Simulation summary

Within mBEEF, NaAuF6 [R-3m, no. 166] (at 1.5 GPa) is found to have a volume of 12.9 Å³/atom.

Experiment gives Mg3BN3 (P63/mmc) a volume of 12.46 Å³/atom (diffraction). Mg3BN3 [P4/mmm] was studied in r2SCAN, where its volume equals 10.6 Å³/atom.

ordered ZnS0.75Se0.25 [Amm2, no. 38] was studied in PET-OMAD-S+D3(BJ) (machine-learned potential), where its volume equals 19.4 Å³/atom.

Within MACE-MPA-0 (machine-learned potential), Sc2MnAgC [P4/mmm, no. 123] (+1% uniaxial strain along [001]) is found to have a volume of 15.9 Å³/atom.